Computed values

Q: What does vdW-DF-cx give for ordered MgSe$_{0.25}$Te$_{0.75}$ [#160]?
A: The calculated smallest valence-to-conduction band gap at the same k-point is 2.072 eV.

Q: What does LDA give for GaRbH$_4$ [#216] (under biaxial strain of +1% in the (111) plane)?
A: The calculated electronic band gap is 4.44 eV.

Task: estimate the HLE16 result for Hf$_2$SrRa$_2$O$_7$ [#139] (remark: doubtful).
Answer: direction-averaged hole mass m$_h$ (harmonic mean) 2.187 m_e

Q: What does r2SCAN give for GaCd$_2$CuSe$_4$ [#82] (under biaxial strain of -3.6% in the (110) plane)?
A: The softest optical mode frequency at q = 0 (negative if unstable) is 42.78 cm^-1.

Task: estimate the HSE06 result for Au$_3$Na$_2$KSbP [#160].
Answer: atomic volume 25.5 A^3/atom

Task: estimate the PBEsol result for Cd2Si2P3Sb [C2].
Answer: atomic volume 22.8 A^3/atom

Q: What does DD-r2SCANH give for PdTlRbF$_3$Br [#6] (under biaxial strain of +2% in the (001) plane)?
A: The calculated electronic band gap is 4.61 eV.

Q: What does MACE-MPA-0 (machine-learned potential) give for InLiTe$_2$ [#164] (at 2 gigapascals)?
A: The softest optical mode frequency at q = 0 (negative if unstable) is 80.23 cm^-1.

Task: estimate the PET-OMAD-S (machine-learned potential) result for GaAgSc$_2$ [#123].
Answer: atomic volume 18.8 A^3/atom

Q: What does PBEsol give for Cu$_2$Y$_2$Te [#187]?
A: The stiffness matrix element C33 is 118.3 GPa, the stiffness matrix element C44 is 16.51 GPa, the ħω_p (directional average) is 3.272 eV, the in-plane Drude plasma frequency is 3.706 eV, the free-carrier plasma energy in the c direction is 2.158 eV and the ρ$_{0λ}$ averaged over transport directions is 18.38 10⁻¹⁶ Ω m².

Task: estimate the HSE06 result for zinc-blende NiN.
Answer: calculated electronic band gap 0.00 eV

Task: estimate the PBEsol result for BeCdSi2As4 [I-4].
Answer: Θ$_D$ (elastic) 360.4 K

As measured, PtSb2 (Pa-3) has a highest zone-centre phonon of 202 cm⁻¹ (single crystal, 295 K, far-infrared reflectivity).
Q: What does HSE03 give for PtSb$_2$ [#225] (remark: without LO-TO splitting)?
A: The ω$_{max}$(Γ) is 130 cm^-1.

Task: estimate the MACE-MPA-0 (machine-learned potential) result for ordered Mg$_{0.5}$Cd$_{0.5}$Se [#160].
Answer: softest optical mode frequency at q = 0 (negative if unstable) 28.50 cm^-1

Q: What does optB88-vdW give for CdPt$_5$ [#123]?
A: The enthalpy of formation is -0.12 eV atom⁻¹.

Measurements on unstrained GeO2 (rutile, P42/mnm) find a band gap of 4.68 eV (10 K, optical absorption).
Q: What does PBE0 give for alpha-cristobalite GeO2 [P41212] (+2% biaxial strain in the (110) plane)?
A: The calculated smallest valence-to-conduction band gap at the same k-point is 6.200 eV.

Q: What does PBEsol give for Lu$_6$TeS$_{12}$ [#148]?
A: The atomic volume is 22.0 A^3/atom.

Q: What does r2SCAN give for GeC [#166] (remark: without LO-TO splitting)?
A: The ω$_{max}$(Γ) is 930 cm^-1.

Task: estimate the HSE06 result for ordered PbSnSe$_{0.5}$S$_{0.5}$Te [#6].
Answer: S–neighbour distance averaged over the 6 closest atoms 3.040 Å and Se–neighbour distance averaged over the 6 closest atoms 3.052 Å

Q: What does r2SCAN-L give for MgCd2S2Se [Imm2] (at 1 GPa)?
A: The atomic volume is 25.2 A^3/atom.

Task: estimate the HISS result for MgCa$_2$N$_6$C$_6$O$_6$ [#148].
Answer: calculated electronic band gap 6.51 eV

Task: estimate the r2SCAN result for ordered Cd$_{0.4}$Hg$_{0.6}$Te [#160] (under biaxial strain of -3% in the (0001) plane).
Answer: unit-cell parameter a 4.508 Å, lattice constant c 58.20 Å, mass per unit volume 7.124 g cm⁻³, average distance from each atom to its closest neighbor 2.809 Å, min. Te–1NN distance 2.803 Å and distance from tellurium to the furthest atom in its first coordination sphere 2.827 Å

Q: What does WC give for ZnMnCl$_2$ [#12]?
A: The net magnetization is 0.00 μ_B/atom.

Q: What does SCAN+rVV10 give for MnTaRb$_2$F$_6$ [#225]?
A: The atomic volume is 15.5 A^3/atom.

Task: estimate the r2SCAN+D3(BJ) result for CdAt2 [P42/nmc].
Answer: calculated smallest valence-to-conduction band gap at the same k-point 1.644 eV

Task: estimate the HISS result for LiGaSSe [R3m].
Answer: calculated electronic band gap 0.53 eV

Q: What does r2SCAN give for ordered Sr$_{0.5}$Ca$_{0.5}$ScAsO [#6]?
A: The As-site bond length averaged over the 2 nearest neighbours is 2.909 Å.

Q: What does r2SCAN give for Li2ZnGeTe4 [I-42m]?
A: The mass per unit volume is 4.657 g cm⁻³, the average distance from each atom to its closest neighbor is 2.645 Å, the unit-cell parameter a is 6.052 Å, the lattice constant c is 12.89 Å and the Li-site bond length averaged over the 4 nearest neighbours is 2.714 Å.

Q: What does r2SCAN give for ordered In$_{2.5}$Ga$_{0.5}$P$_2$Bi [#156]?
A: The mass per unit volume is 5.729 g cm⁻³, the average distance from each atom to its closest neighbor is 2.576 Å, the unit-cell parameter a is 4.301 Å, the lattice constant c is 21.45 Å and the Bi-site bond length averaged over the 4 nearest neighbours is 2.835 Å.

Experiment gives unstrained CdCN2 (R-3m) a = 3.532, c = 14.555 Å (diffraction).
Task: estimate the r2SCAN result for CdCN$_2$ [#166] (ε_[11$\bar{2}$0] = +1.5%, uniaxial).
Answer: lattice constant c 14.51 Å, mass per unit volume 4.759 g cm⁻³, average distance from each atom to its closest neighbor 1.512 Å, min. C–1NN distance 1.228 Å, distance from carbon to the furthest atom in its first coordination sphere 1.228 Å and mean transverse normal strain -0.424 %

Task: estimate the PBEsol result for ordered In$_{0.2}$Al$_{0.8}$P$_{0.2}$As$_{0.8}$ [#160].
Answer: calculated smallest valence-to-conduction band gap at the same k-point 1.029 eV

Q: What does HSE06 give for Cd2SnSiAs4 [I-4]?
A: The enthalpy of formation is -0.20 eV atom⁻¹.